Computed values

Within r²SCAN, thiospinel MgCr2S4 is found to have an energy of formation of -1.25 eV per atom.

Within r²SCAN, M-YNbO4(010) surface is found to have a surface energy of 0.80 J/m².

Within PBEsol+DMFT at 600 K, Co2P2O7 (P21/c) is found to have a magnetic ions' share of the states at the poorer edge of the gap by DMFT, taken as 0 if there is no gap or a wide band sets it of 83 %.

Within r²SCAN, Ca4PtO6 (R-3c, #167) is found to have a bulk modulus of 120 GPa.

Experiment gives CuCl (F-43m) a band gap of 3.31 eV. gamma-CuCl was studied in HSE06, where its calculated least direct gap equals 2.41 eV.

KPaO3 (Pm-3m) (compare: elements) was studied in LDA, where its volume in LDA equals 15.96 Å³ per atom and its formation energy in LDA equals -3.395 eV per atom.

Within the RPA on formation and cohesion (on r²SCAN's orbitals), CaNi2SiP (P4/nmm) is found to have a cohesive energy by the RPA of 4.29 eV per atom and a formation energy by the RPA of -0.71 eV per atom.

KCaP (P4/nmm, #129) was studied in r²SCAN, where its energy of formation equals -0.97 eV per atom.

Ag2MgSnSe4 (P-42m, #111) was studied in r²SCAN, where its energy of formation equals -0.57 eV per atom.

Within PBEsol+DMFT at 600 K with a fixed double counting, paramagnetic, Ti3Co5 (Cmmm) is found to have a paramagnet's gap by DMFT of 0.0 eV, a mass enhancement by DMFT of 2.00, an electronic heat capacity coefficient γ by DMFT, per formula unit of 52.0 mJ/(mol K²), a largest instantaneous local moment along one axis by DMFT of 1.61 μB and a paramagnet's largest lasting local moment along one axis by DMFT of 0.91 μB.

Within r²SCAN+rVV10, CdAsP (C2, #5) is found to have a net moment of 0.00 μB per atom.

SrCaMgAs2 (Cmc21) was studied in diffusion Monte Carlo on cohesion (with LDA's fixed nodes, against r²SCAN+rVV10), where its correction by diffusion Monte Carlo to the cohesive energy equals -0.30 eV per atom.

Within r²SCAN+U, Fe3(SO4)4·2H2O (P21/c) is found to have a density of 3.14 g/cm³ and an energy above competing phases of 4 meV/atom.

Within AFQMC on the volume (with the RPA's size correction), RbInBr2 (R-3m, #166) is found to have a bulk modulus by AFQMC of 20.9 GPa, a volume by AFQMC of 37.89 Å³ per atom and a correction by AFQMC to the volume of 0.1 %.

Within r²SCAN, Ti5Mn4Cu (P4/mmm, #123) (remark: the magnetic order is undecided) is found to have a net moment of 0.00 μB per atom.

In the lab, BP (F-43m) shows a shear modulus of 136 GPa and a Young's modulus of 324 GPa. Within r²SCAN, BP (Fm-3m) is found to have a shear modulus of 63 GPa and a Young's modulus of 167 GPa.

GeSiTe3 (P-31m, #162) was studied in r²SCAN+rVV10, where its mass that the first step takes up as O2 equals 6.6 %.

As measured, V2Ga5 (P4/mbm) has a volume of 15.47 Å³/atom (diffraction). V2Ga5 (P4/mbm, #127) was studied in revTPSS, where its volume equals 14.8 Å³ per atom.

NaCl-type SnS was studied in r²SCAN, where its net moment equals 0.00 μB per atom.

CaY2O4 (Pnma, #62) was studied in HSE06, where its calculated least direct gap equals 5.32 eV.

Within r²SCAN+rVV10, LaPd5Sb (R-3, #148) is found to have a net moment of 0.00 μB per atom.

Within a photovoltaic cell's simulation (drift-diffusion, with HSE06's gap and AMSET on r²SCAN's bands), Si2BP (I212121, #24) (light: 520, lifetime: 1, gap: HSE06, bands: semilocal) is found to have a cell efficiency under the laser at 520 nm of 4.68 %, an open-circuit voltage under the laser at 520 nm of 0.23 V, a short-circuit current per watt under the laser at 520 nm of 365 mA/W and a fill factor under the laser at 520 nm of 57 %.

The (101) surface of TaBO4 (I41/amd) was studied in r²SCAN, where its ionization potential equals 7.48 eV.

Within r²SCAN, Sc2Ni3Ge4 (Cmce) is found to have a bulk modulus of 136 GPa.

Within r²SCAN, KPO2F2 (Pnma, #62) is found to have a shear modulus of 7 GPa and a Young's modulus of 18 GPa.

NiCd3(221) surface (P42/mnm, #136) (NSP calculation) was studied in r²SCAN, where its surface energy equals 0.97 J/m².

Within r²SCAN, the (11-20) surface of Ti2Sn (P63/mmc) is found to have a work function of 4.29 eV.

Fe5Co4Ge (C2/m, #12) was studied in r²SCAN+DMFT at 600 K with a fixed double counting, where its magnetic ions' share of the states at the poorer edge of the gap by DMFT, taken as 0 if there is no gap or a wide band sets it equals 0.00 %.

Within HSE06, K2Sn2Se5 (C2/c, #15) is found to have a calculated least direct gap of 1.84 eV and a calculated band gap with spin-orbit coupling of 1.68 eV.

Within r²SCAN+rVV10, CNS2F5(1-11) surface (P-1, #2) is found to have a surface energy of 0.10 J/m².

rhombohedral BiAlO3 (R3c, #161) was studied in r²SCAN+rVV10, where its energy of formation equals -2.34 eV per atom.

YMoN3 (R3c, #161) was studied in HSE06, where its calculated least direct gap equals 2.37 eV.